Benchmark for Mg3Ni2Ga (Fd-3m)

### Volume
| source | value | notes |
|---|---|---|
| experiment | 15.80 Å³/atom | 293 K, diffraction |
| DFT (PBE) | 15.8 Å³/atom | calculated |
| DFT (r2SCAN) | 15.49 Å³/atom | calculated |

### Lattice constant a
| source | value | notes |
|---|---|---|
| experiment | 11.489 Å | 293 K, diffraction |
| DFT (PBE) | 11.49 Å | calculated |
| DFT (r2SCAN) | 11.41 Å | calculated |